Calculated properties

At the PBE+D3(BJ) level, Hf2ZrTiS8 (P2/m) shows a unit cell dimension a of 6.155 Å, a unit-cell edge length b of 3.556 Å, a unit cell dimension c of 11.38 Å, a crystal density of 5.020 g/cm³, an average nearest-neighbor distance ⟨dNN⟩ of 2.494 Å and a β (conventional cell) of 90.05 °. According to PBEsol, ordered Nb1.5Ta1.5Al (Pmm2, No. 25) has a DOS within ~0.2 eV of EF of 1.371 states/eV per atom. At the HSE06@PBE level, KLaSn2O6 (P4/mmm) shows a computed band gap Eg of 3.14 eV. According to r²SCAN, Au2P3 (C2/m) has a shortest center-to-vertex distance in the P coordination polyhedron of 2.202 Å and a longest P–X distance (X = first-shell neighbor) of 2.350 Å. At the HSE06@PBE level, ordered AlAs0.875Sb0.125 (Pm, No. 6) (+1% isotropic strain within the (001) plane) shows a computed minimum direct band gap of 1.903 eV. At the Stillinger-Weber (force field) level, wurtzite CdS (2 GPa) shows a V/N of 24.1 Å³ per atom. In experiments on CdS (P63mc) at ambient pressure, the volume is 25.12 Å³/atom (diffraction). According to PET-OMat-S (machine-learned potential), MnSe (R-3m, No. 166) has a V/N of 19.9 Å³ per atom. In the lab, MnSe (P63mc) shows a volume of 24.70 Å³/atom (diffraction). At the LAK level, WMnB8 (P2/m) shows a DOS within ~0.2 eV of EF of 0.098 states/eV per atom, a spin polarisation of the electronic states near the Fermi level of 8.78 % and a highest spin moment of any atom of 0.899 μ_B.